DFT results

With PBEsol+D3, we obtain for a two-dimensional (2D) nanosheet of CdBiO2Cl an EA of 3.67 eV.

With GGA-PBE, we obtain for Cu3AgBr4 [P-42m] (ε_biaxial = -2%, strain plane (001) in the ordered-cell basis) a lattice parameter a of 5.768 Å and a unit-cell edge length c of 6.022 Å.

With GGA-PBE, we obtain for Fe2CoPd (110) [P4/mmm] (7.6 Å thick film) a work function φ of 4.39 eV.

With LDA, we obtain for GaBi (001) [P4/nmm] (14.1 Å thick film) (remark: doubtful) a mean density of states in a window of roughly ±0.2 eV centred on EF of 0.302 states/eV per atom.

With GGA-PBE, we obtain for TiMo (110) [C2/m] (3.9 Å thick film) a work function φ of 3.63 eV.

Calculations on a sheet of CrBr3 [R-3] (1 layer) with HSE06 yield a calculated E_gap of 3.07 eV. In the lab, bulk CrBr3 (R-3) shows an optical gap of 1.48 eV (1.6 K, photoluminescence).

With optB88-vdW, we obtain for BiSb5S4Te5 [P1] a calculated maximum gap around the Fermi energy of 0.380 eV and a calculated energy gap between occupied and unoccupied states of 0.380 eV.

Calculations on GaAlSbAs [I212121] with GGA-PBE yield a conduction-band effective mass of 0.04 m0.

Calculations on the (11-20) surface of CdMgSSe [R3m] (8.4 Å film) with LAK (remark: doubtful: it includes the strain energy of another functional's geometry) yield a surface energy per unit area of 0.54 J/m².

With PET-OMat-S (machine-learned potential), we obtain for ordered YSc0.5In0.5N2 [C2/m] a formation enthalpy of -1.29 eV/atom.

Calculations on a substitutional Bi impurity at the Se site (Bi_Se) in Cd2HgS2Se [P3m1] (1/4 substitution) with GGA-PBE (remark: doubtful: the moment doesn't fit the electron count, so bands are partly filled on this k-mesh) yield a calculated energy gap between occupied and unoccupied states of 0.000 eV.

Calculations on a thin film exposing the (110) face of CoFe (thickness ≈ 10 Å, Mo substituted for the outermost Fe) with GGA-PBEsol yield a mean nearest-neighbour distance of 2.407 Å, a separation of the outermost nuclei along the surface normal of 8.362 Å and a substituent–host NN distance in the slab of 2.441 Å.

Calculations on Hg6STe5 [P3m1] with PBE+D3(BJ) yield a calculated energy gap between occupied and unoccupied states of 0.000 eV.

With HSE06@PBE, we obtain for a sheet of Sb2SSeTe [R3m] (2 layers) a calculated smallest direct gap of 0.678 eV.

With GGA-PBE, we obtain for body-centered cubic Nb (110) (13.8 Å thick film) a work function φ of 4.61 eV. In experiments on it, the work function is 4.63 eV ((110) face).

Calculations on TaVP2O10 [Cm] with PET-OMat-S (machine-learned potential) yield an arithmetic mean of the Voigt and Reuss shear moduli of 32.19 GPa, a VRH-averaged elastic modulus E of 81.44 GPa, a highest Γ-point phonon frequency of the simulation cell of 1089 cm⁻¹, a formation energy referenced to the C2/m phases of VPO5 and TaPO5 of 11.20 meV atom⁻¹, a VRH Poisson's ratio of 0.265 and an aggregate compressional wave velocity VP of 4.933 km/s.